{"formula": "ZrNb5C6", "sg": "C2/m", "xc": "r2SCAN, harmonic", "lowest Γ-point optical phonon frequency (r2SCAN, negative if imaginary) [1/cm]": 105, "r2SCAN frequency of the highest-lying Γ phonon before the LO-TO correction [1/cm]": 664, "lowest cell-doubling phonon frequency (r2SCAN, negative if imaginary) [1/cm]": 99, "r2SCAN most negative phonon frequency (0 if no imaginary modes) [1/cm]": 0, "highest frequency in the r²SCAN phonon dispersion [1/cm]": 664, "average phonon frequency (r2SCAN) [1/cm]": 375}
{"formula": "Ti3AuN", "sg": "Pm-3m", "xc": "r2SCAN, harmonic", "lowest Γ-point optical phonon frequency (r2SCAN, negative if imaginary) [1/cm]": 135, "r2SCAN frequency of the highest-lying Γ phonon before the LO-TO correction [1/cm]": 641, "lowest cell-doubling phonon frequency (r2SCAN, negative if imaginary) [1/cm]": 54, "r2SCAN most negative phonon frequency (0 if no imaginary modes) [1/cm]": 0, "highest frequency in the r²SCAN phonon dispersion [1/cm]": 641, "average phonon frequency (r2SCAN) [1/cm]": 268}
{"formula": "ordered BaTe0.5Se1.5", "sg": "Immm", "xc": "r2SCAN+rVV10, harmonic", "lowest Γ-point optical phonon frequency (r2SCAN, negative if imaginary) [1/cm]": -44, "r2SCAN frequency of the highest-lying Γ phonon before the LO-TO correction [1/cm]": 174, "lowest cell-doubling phonon frequency (r2SCAN, negative if imaginary) [1/cm]": -43, "r2SCAN most negative phonon frequency (0 if no imaginary modes) [1/cm]": -44, "highest frequency in the r²SCAN phonon dispersion [1/cm]": 198}
{"formula": "Zr6Ni16Al7", "sg": "Fm-3m", "xc": "r2SCAN, harmonic", "lowest Γ-point optical phonon frequency (r2SCAN, negative if imaginary) [1/cm]": 98, "r2SCAN frequency of the highest-lying Γ phonon before the LO-TO correction [1/cm]": 420, "lowest cell-doubling phonon frequency (r2SCAN, negative if imaginary) [1/cm]": 77, "r2SCAN most negative phonon frequency (0 if no imaginary modes) [1/cm]": 0, "highest frequency in the r²SCAN phonon dispersion [1/cm]": 420, "average phonon frequency (r2SCAN) [1/cm]": 213}
{"formula": "In2 Pt2 Sc1", "sg": "P-3m1", "xc": "r2SCAN, harmonic", "lowest Γ-point optical phonon frequency (r2SCAN, negative if imaginary) [1/cm]": 81, "r2SCAN frequency of the highest-lying Γ phonon before the LO-TO correction [1/cm]": 226, "lowest cell-doubling phonon frequency (r2SCAN, negative if imaginary) [1/cm]": 47, "r2SCAN most negative phonon frequency (0 if no imaginary modes) [1/cm]": 0, "highest frequency in the r²SCAN phonon dispersion [1/cm]": 259, "average phonon frequency (r2SCAN) [1/cm]": 128}
{"formula": "Ga1 Ge1 O3", "sg": "P-31m", "xc": "r2SCAN, harmonic", "lowest Γ-point optical phonon frequency (r2SCAN, negative if imaginary) [1/cm]": 144, "r2SCAN frequency of the highest-lying Γ phonon before the LO-TO correction [1/cm]": 797, "lowest cell-doubling phonon frequency (r2SCAN, negative if imaginary) [1/cm]": 51, "r2SCAN most negative phonon frequency (0 if no imaginary modes) [1/cm]": 0, "highest frequency in the r²SCAN phonon dispersion [1/cm]": 798, "average phonon frequency (r2SCAN) [1/cm]": 395}
{"formula": "Ge4 Hf5", "sg": "Pnma", "xc": "r2SCAN, harmonic", "lowest Γ-point optical phonon frequency (r2SCAN, negative if imaginary) [1/cm]": 43, "r2SCAN frequency of the highest-lying Γ phonon before the LO-TO correction [1/cm]": 264, "lowest cell-doubling phonon frequency (r2SCAN, negative if imaginary) [1/cm]": 27, "r2SCAN most negative phonon frequency (0 if no imaginary modes) [1/cm]": 0, "highest frequency in the r²SCAN phonon dispersion [1/cm]": 264, "average phonon frequency (r2SCAN) [1/cm]": 152}
{"formula": "Ga3 Ge2 O14 Sr3 Ta1", "sg": "P321", "xc": "r2SCAN, harmonic", "lowest Γ-point optical phonon frequency (r2SCAN, negative if imaginary) [1/cm]": 57, "r2SCAN frequency of the highest-lying Γ phonon before the LO-TO correction [1/cm]": 831, "lowest cell-doubling phonon frequency (r2SCAN, negative if imaginary) [1/cm]": 53, "r2SCAN most negative phonon frequency (0 if no imaginary modes) [1/cm]": 0, "highest frequency in the r²SCAN phonon dispersion [1/cm]": 836, "average phonon frequency (r2SCAN) [1/cm]": 360}
{"formula": "CsPt", "sg": "P63/mmc", "xc": "r2SCAN, harmonic", "lowest Γ-point optical phonon frequency (r2SCAN, negative if imaginary) [1/cm]": 14, "r2SCAN frequency of the highest-lying Γ phonon before the LO-TO correction [1/cm]": 245, "lowest cell-doubling phonon frequency (r2SCAN, negative if imaginary) [1/cm]": 10, "r2SCAN most negative phonon frequency (0 if no imaginary modes) [1/cm]": 0, "highest frequency in the r²SCAN phonon dispersion [1/cm]": 245, "average phonon frequency (r2SCAN) [1/cm]": 69}
{"formula": "Sc1 Te8 Zr4", "sg": "R-3m", "xc": "r2SCAN+rVV10, harmonic", "lowest Γ-point optical phonon frequency (r2SCAN, negative if imaginary) [1/cm]": 57, "r2SCAN frequency of the highest-lying Γ phonon before the LO-TO correction [1/cm]": 226, "lowest cell-doubling phonon frequency (r2SCAN, negative if imaginary) [1/cm]": -43, "r2SCAN most negative phonon frequency (0 if no imaginary modes) [1/cm]": -43, "highest frequency in the r²SCAN phonon dispersion [1/cm]": 227}
{"formula": "N5 Sc4 Ti1", "sg": "C2/m", "xc": "r2SCAN, harmonic", "lowest Γ-point optical phonon frequency (r2SCAN, negative if imaginary) [1/cm]": 195, "r2SCAN frequency of the highest-lying Γ phonon before the LO-TO correction [1/cm]": 620, "lowest cell-doubling phonon frequency (r2SCAN, negative if imaginary) [1/cm]": 136, "r2SCAN most negative phonon frequency (0 if no imaginary modes) [1/cm]": 0, "highest frequency in the r²SCAN phonon dispersion [1/cm]": 654, "average phonon frequency (r2SCAN) [1/cm]": 390}
{"formula": "Sc8C3N", "sg": "R-3m", "xc": "r2SCAN, harmonic", "lowest Γ-point optical phonon frequency (r2SCAN, negative if imaginary) [1/cm]": 172, "r2SCAN frequency of the highest-lying Γ phonon before the LO-TO correction [1/cm]": 601, "lowest cell-doubling phonon frequency (r2SCAN, negative if imaginary) [1/cm]": 64, "r2SCAN most negative phonon frequency (0 if no imaginary modes) [1/cm]": 0, "highest frequency in the r²SCAN phonon dispersion [1/cm]": 609, "average phonon frequency (r2SCAN) [1/cm]": 306}
{"formula": "Ca11 In9 Pt4", "sg": "Cmmm", "xc": "r2SCAN, harmonic", "lowest Γ-point optical phonon frequency (r2SCAN, negative if imaginary) [1/cm]": -16, "r2SCAN frequency of the highest-lying Γ phonon before the LO-TO correction [1/cm]": 223, "lowest cell-doubling phonon frequency (r2SCAN, negative if imaginary) [1/cm]": -31, "r2SCAN most negative phonon frequency (0 if no imaginary modes) [1/cm]": -31, "highest frequency in the r²SCAN phonon dispersion [1/cm]": 223}
{"formula": "Sc1 Se2", "sg": "C2/m", "xc": "r2SCAN, harmonic", "lowest Γ-point optical phonon frequency (r2SCAN, negative if imaginary) [1/cm]": 80, "r2SCAN frequency of the highest-lying Γ phonon before the LO-TO correction [1/cm]": 293, "lowest cell-doubling phonon frequency (r2SCAN, negative if imaginary) [1/cm]": 48, "r2SCAN most negative phonon frequency (0 if no imaginary modes) [1/cm]": 0, "highest frequency in the r²SCAN phonon dispersion [1/cm]": 297, "average phonon frequency (r2SCAN) [1/cm]": 162}
{"formula": "Nb4 O13 Tl4", "sg": "Pmma", "xc": "r2SCAN+rVV10, harmonic", "lowest Γ-point optical phonon frequency (r2SCAN, negative if imaginary) [1/cm]": -91, "r2SCAN frequency of the highest-lying Γ phonon before the LO-TO correction [1/cm]": 862, "lowest cell-doubling phonon frequency (r2SCAN, negative if imaginary) [1/cm]": -81, "r2SCAN most negative phonon frequency (0 if no imaginary modes) [1/cm]": -91, "highest frequency in the r²SCAN phonon dispersion [1/cm]": 868}
{"formula": "Ti3W2Re3", "sg": "Immm", "xc": "r2SCAN, harmonic", "lowest Γ-point optical phonon frequency (r2SCAN, negative if imaginary) [1/cm]": 103, "r2SCAN frequency of the highest-lying Γ phonon before the LO-TO correction [1/cm]": 312, "lowest cell-doubling phonon frequency (r2SCAN, negative if imaginary) [1/cm]": 48, "r2SCAN most negative phonon frequency (0 if no imaginary modes) [1/cm]": 0, "highest frequency in the r²SCAN phonon dispersion [1/cm]": 343, "average phonon frequency (r2SCAN) [1/cm]": 200}
{"formula": "Li1 Ne63", "sg": "Fm-3m", "xc": "harmonic phonons (r2SCAN+rVV10, with PBEsol's Born charges)", "lowest Γ-point optical phonon frequency (r2SCAN, negative if imaginary) [1/cm]": 24, "r2SCAN frequency of the highest-lying Γ phonon before the LO-TO correction [1/cm]": 151, "r2SCAN most negative phonon frequency (0 if no imaginary modes) [1/cm]": 0, "highest frequency in the r²SCAN phonon dispersion [1/cm]": 151, "average phonon frequency (r2SCAN) [1/cm]": 72, "upper edge divided by lower edge of the lowest-frequency gap in the r2SCAN phonon spectrum (set to 1 without a gap)": 1.14}
{"formula": "Sr7In3O2", "sg": "Cmmm", "xc": "r2SCAN, harmonic", "lowest Γ-point optical phonon frequency (r2SCAN, negative if imaginary) [1/cm]": 54, "r2SCAN frequency of the highest-lying Γ phonon before the LO-TO correction [1/cm]": 305, "lowest cell-doubling phonon frequency (r2SCAN, negative if imaginary) [1/cm]": 19, "r2SCAN most negative phonon frequency (0 if no imaginary modes) [1/cm]": 0, "highest frequency in the r²SCAN phonon dispersion [1/cm]": 336, "average phonon frequency (r2SCAN) [1/cm]": 125}
{"formula": "Ge-I", "measured": "highest zone-centre phonon 301 cm⁻¹ (diamond type, Raman scattering)", "xc": "r2SCAN, harmonic", "lowest Γ-point optical phonon frequency (r2SCAN, negative if imaginary) [1/cm]": 297, "r2SCAN frequency of the highest-lying Γ phonon before the LO-TO correction [1/cm]": 297, "lowest cell-doubling phonon frequency (r2SCAN, negative if imaginary) [1/cm]": 64, "r2SCAN most negative phonon frequency (0 if no imaginary modes) [1/cm]": 0, "highest frequency in the r²SCAN phonon dispersion [1/cm]": 297, "average phonon frequency (r2SCAN) [1/cm]": 191}
{"formula": "Ba1 In2 Pt3", "sg": "P6/mmm", "xc": "r2SCAN, harmonic", "lowest Γ-point optical phonon frequency (r2SCAN, negative if imaginary) [1/cm]": -29, "r2SCAN frequency of the highest-lying Γ phonon before the LO-TO correction [1/cm]": 201, "lowest cell-doubling phonon frequency (r2SCAN, negative if imaginary) [1/cm]": -23, "r2SCAN most negative phonon frequency (0 if no imaginary modes) [1/cm]": -29, "highest frequency in the r²SCAN phonon dispersion [1/cm]": 213}
{"formula": "As1 K1", "sg": "P212121", "xc": "r2SCAN, harmonic", "lowest Γ-point optical phonon frequency (r2SCAN, negative if imaginary) [1/cm]": 28, "r2SCAN frequency of the highest-lying Γ phonon before the LO-TO correction [1/cm]": 212, "lowest cell-doubling phonon frequency (r2SCAN, negative if imaginary) [1/cm]": 19, "highest frequency in the r²SCAN phonon dispersion [1/cm]": 216, "average phonon frequency (r2SCAN) [1/cm]": 118, "upper edge divided by lower edge of the lowest-frequency gap in the r2SCAN phonon spectrum (set to 1 without a gap)": 1.13}
{"formula": "Ru6 Sc5 W1", "sg": "Cmmm", "xc": "r2SCAN, harmonic", "lowest Γ-point optical phonon frequency (r2SCAN, negative if imaginary) [1/cm]": 108, "r2SCAN frequency of the highest-lying Γ phonon before the LO-TO correction [1/cm]": 321, "lowest cell-doubling phonon frequency (r2SCAN, negative if imaginary) [1/cm]": 60, "r2SCAN most negative phonon frequency (0 if no imaginary modes) [1/cm]": 0, "highest frequency in the r²SCAN phonon dispersion [1/cm]": 324, "average phonon frequency (r2SCAN) [1/cm]": 191}
{"formula": "Nb3 Si1", "sg": "I-4", "xc": "r2SCAN, harmonic", "lowest Γ-point optical phonon frequency (r2SCAN, negative if imaginary) [1/cm]": 63, "r2SCAN frequency of the highest-lying Γ phonon before the LO-TO correction [1/cm]": 403, "lowest cell-doubling phonon frequency (r2SCAN, negative if imaginary) [1/cm]": 43, "r2SCAN most negative phonon frequency (0 if no imaginary modes) [1/cm]": 0, "highest frequency in the r²SCAN phonon dispersion [1/cm]": 403, "average phonon frequency (r2SCAN) [1/cm]": 210}
{"formula": "In2TeS4", "sg": "I4/m", "xc": "r2SCAN, harmonic", "lowest Γ-point optical phonon frequency (r2SCAN, negative if imaginary) [1/cm]": 62, "r2SCAN frequency of the highest-lying Γ phonon before the LO-TO correction [1/cm]": 355, "lowest cell-doubling phonon frequency (r2SCAN, negative if imaginary) [1/cm]": 34, "r2SCAN most negative phonon frequency (0 if no imaginary modes) [1/cm]": 0, "highest frequency in the r²SCAN phonon dispersion [1/cm]": 355, "average phonon frequency (r2SCAN) [1/cm]": 179}
{"formula": "Y2Mn2O7", "sg": "Fd-3m", "measured": "highest zone-centre phonon 591 cm⁻¹ (powder, Raman)", "xc": "harmonic phonons (r2SCAN, with PBEsol+U's Born charges)", "lowest Γ-point optical phonon frequency (r2SCAN, negative if imaginary) [1/cm]": 70, "r2SCAN frequency of the highest-lying Γ phonon before the LO-TO correction [1/cm]": 712, "lowest cell-doubling phonon frequency (r2SCAN, negative if imaginary) [1/cm]": 72, "r2SCAN most negative phonon frequency (0 if no imaginary modes) [1/cm]": 0, "highest frequency in the r²SCAN phonon dispersion [1/cm]": 741, "average phonon frequency (r2SCAN) [1/cm]": 381}
{"formula": "Bi1 O4 Sc1", "sg": "P2/c", "xc": "r2SCAN, harmonic", "lowest Γ-point optical phonon frequency (r2SCAN, negative if imaginary) [1/cm]": 117, "r2SCAN frequency of the highest-lying Γ phonon before the LO-TO correction [1/cm]": 674, "lowest cell-doubling phonon frequency (r2SCAN, negative if imaginary) [1/cm]": 68, "r2SCAN most negative phonon frequency (0 if no imaginary modes) [1/cm]": 0, "highest frequency in the r²SCAN phonon dispersion [1/cm]": 694, "average phonon frequency (r2SCAN) [1/cm]": 348}
{"formula": "Bi1 C8 La8 Zn7", "sg": "Cm", "xc": "r2SCAN, harmonic", "lowest Γ-point optical phonon frequency (r2SCAN, negative if imaginary) [1/cm]": 58, "r2SCAN frequency of the highest-lying Γ phonon before the LO-TO correction [1/cm]": 1526, "lowest cell-doubling phonon frequency (r2SCAN, negative if imaginary) [1/cm]": 38, "r2SCAN most negative phonon frequency (0 if no imaginary modes) [1/cm]": 0, "highest frequency in the r²SCAN phonon dispersion [1/cm]": 1531, "average phonon frequency (r2SCAN) [1/cm]": 247}
{"formula": "ordered Hf0.5Ti0.5N", "sg": "P4/mmm", "xc": "r2SCAN, harmonic", "lowest Γ-point optical phonon frequency (r2SCAN, negative if imaginary) [1/cm]": 206, "r2SCAN frequency of the highest-lying Γ phonon before the LO-TO correction [1/cm]": 563, "lowest cell-doubling phonon frequency (r2SCAN, negative if imaginary) [1/cm]": 79, "r2SCAN most negative phonon frequency (0 if no imaginary modes) [1/cm]": 0, "highest frequency in the r²SCAN phonon dispersion [1/cm]": 647, "average phonon frequency (r2SCAN) [1/cm]": 343}
{"formula": "Au3 Pd12 Sb1", "sg": "Im-3m", "xc": "r2SCAN, harmonic", "lowest Γ-point optical phonon frequency (r2SCAN, negative if imaginary) [1/cm]": 71, "r2SCAN frequency of the highest-lying Γ phonon before the LO-TO correction [1/cm]": 201, "lowest cell-doubling phonon frequency (r2SCAN, negative if imaginary) [1/cm]": 31, "r2SCAN most negative phonon frequency (0 if no imaginary modes) [1/cm]": 0, "highest frequency in the r²SCAN phonon dispersion [1/cm]": 211, "average phonon frequency (r2SCAN) [1/cm]": 129}
{"formula": "Ge4 Ni7", "sg": "Imm2", "xc": "r2SCAN, harmonic", "lowest Γ-point optical phonon frequency (r2SCAN, negative if imaginary) [1/cm]": 72, "r2SCAN frequency of the highest-lying Γ phonon before the LO-TO correction [1/cm]": 332, "lowest cell-doubling phonon frequency (r2SCAN, negative if imaginary) [1/cm]": 22, "r2SCAN most negative phonon frequency (0 if no imaginary modes) [1/cm]": 0, "highest frequency in the r²SCAN phonon dispersion [1/cm]": 339, "average phonon frequency (r2SCAN) [1/cm]": 176}
{"formula": "Ba2 F8 Nb1", "sg": "Pnma", "xc": "harmonic phonons (r2SCAN, with PBEsol+U's Born charges)", "lowest Γ-point optical phonon frequency (r2SCAN, negative if imaginary) [1/cm]": 48, "r2SCAN frequency of the highest-lying Γ phonon before the LO-TO correction [1/cm]": 568, "lowest cell-doubling phonon frequency (r2SCAN, negative if imaginary) [1/cm]": 32, "r2SCAN most negative phonon frequency (0 if no imaginary modes) [1/cm]": 0, "highest frequency in the r²SCAN phonon dispersion [1/cm]": 578, "average phonon frequency (r2SCAN) [1/cm]": 253}
{"formula": "N10 Sc5 Zr4", "sg": "C2/m", "xc": "r2SCAN, harmonic", "lowest Γ-point optical phonon frequency (r2SCAN, negative if imaginary) [1/cm]": 94, "r2SCAN frequency of the highest-lying Γ phonon before the LO-TO correction [1/cm]": 621, "lowest cell-doubling phonon frequency (r2SCAN, negative if imaginary) [1/cm]": 72, "r2SCAN most negative phonon frequency (0 if no imaginary modes) [1/cm]": 0, "highest frequency in the r²SCAN phonon dispersion [1/cm]": 678, "average phonon frequency (r2SCAN) [1/cm]": 369}